Simulation summary

Compound, Space group, Case, Functional, Remark, Result, experimental value
YCuSn intermetallic, P4/nmm, -, r2SCAN-L, -, atomic volume 22.1 Å³/atom, -
CaCu₂Al₃ intermetallic, P6/mmm, -, PBEsol+D3(BJ), -, average DOS within approximately ±0.2 eV of the Fermi level 0.271 states/eV per atom, -
In₄AlAsBi₄, R3m, -, PET-MAD-S 1.6+D3(BJ) (machine-learned potential), -, atomic volume 34.4 Å³/atom, -
CsBeBrCl₂, Cc, -, MS2, doubtful: it includes the strain energy of another functional's geometry, formation energy referenced to the Cmc21 phases of CsBeCl₃ and CsBeBr₃ 1.014 meV per atom, -
RbCaH₂F, P4/mmm, uniaxial [100] strain of +1.6%, DSH, -, theoretical smallest valence-to-conduction band gap at the same k-point 6.177 eV, -
chromium boride (CrB₂), R3̄m, -, LDA (VWN), -, average DOS within approximately ±0.2 eV of the Fermi level 0.415 states/eV per atom, -
CrSe, P63/mmc, -, GGA-PBEsol, not the ground state, average DOS within approximately ±0.2 eV of the Fermi level 0.776 states/eV per atom; ⟨vF⟩ 3.457 10⁵ m/s; spin polarization ratio near the Fermi energy 40.86 %; largest atomic spin magnetic moment 3.123 μB, "ordered moment 2.9 μB (powder, for Cr, in the basal plane, neutron diffraction)"
ZnAsS3, C2/m, +1.5% biaxial strain in the (001) plane, HSE06+D3, without LO-TO splitting, ω_max(Γ) 434 1/cm, -
cesium lutetium telluride (CsLuTe₂), R3̄m, -, GGA-PBEsol, -, static dielectric constant κ 13.5, -
V₂Co₃Al intermetallic, P4/mmm, -, WC, -, average DOS within approximately ±0.2 eV of the Fermi level 0.777 states/eV per atom; spin polarization ratio near the Fermi energy 67.22 %; largest atomic spin magnetic moment 1.287 μB, -
TaAl₃ intermetallic, P4/mmm, -, OFR2, doubtful, average DOS within approximately ±0.2 eV of the Fermi level 0.378 states/eV per atom, -
Sb₂BiPTe₂Se₄, Cm, -, HSE06+D3(BJ), doubtful, direction-averaged hole mass mh (harmonic mean) 0.346 m₀, -